Calculated properties

MnAl2 (P6/mmm)
functional: TM
remark: not the ground state
volume: 13.4 Å³/atom

LaYCu2Se4 (P-3m1)
functional: DFT (PBEsol)
volume: 30.4 Å³/atom

ScCd2 (P6/mmm)
functional: DFT-LDA
volume: 19.9 Å³/atom

CSi7 (R3)
functional: DFT (PBEsol)
remark: doubtful: the cells may differ in a second way, such as a distortion that only some of them made, so their differences needn't come from the stated change
volume: 14.9 Å³/atom

PbGe5 (Cm)
functional: r2SCAN meta-GGA
volume: 25.8 Å³/atom

BiNbO4 (Cmc21)
functional: DFT (PBEsol)
volume: 13.7 Å³/atom
expt.: BiNbO4 (P-1): volume = 13.55 Å³/atom (diffraction)

Bi3Sb2Te (P-3m1)
functional: DFT (PBEsol)
volume: 31.6 Å³/atom

Ba2SeH2 (P-3m1), at 8 GPa
functional: DFT (PBEsol)
volume: 22.1 Å³/atom

FeNbF6 (Fm-3m), +0.5% biaxial strain in the (001) plane
functional: PET-OMat-S (machine-learned potential)
volume: 17.2 Å³/atom
expt.: unstrained FeNbF6 (R-3): volume = 14.85 Å³/atom (diffraction)

CsCuTe (P2_1/m)
functional: DFT (PBEsol)
volume: 40.4 Å³/atom

NaHgSbS4 (I-4)
functional: DFT-LDA
volume: 26.5 Å³/atom

ScTaP (P4/nmm)
functional: TPSS
volume: 17.3 Å³/atom

Pb3Se4 (Pbam)
functional: HISS
remark: doubtful: it relaxed to a cell whose proportions differ from the given one's by over 8%
volume: 30.1 Å³/atom

CsRb3TeHI (Imm2)
functional: PBEsol+D3(BJ)
volume: 38.0 Å³/atom

LaAgPt2In2 (Cccm)
functional: PET-OMAD-S (machine-learned potential)
volume: 20.9 Å³/atom

β-MoB (Cmcm), +0.8% biaxial strain in the (001) plane
functional: HSE06 hybrid DFT
volume: 10.3 Å³/atom
expt.: unstrained MoB (I41/amd): volume = 10.23 Å³/atom (diffraction)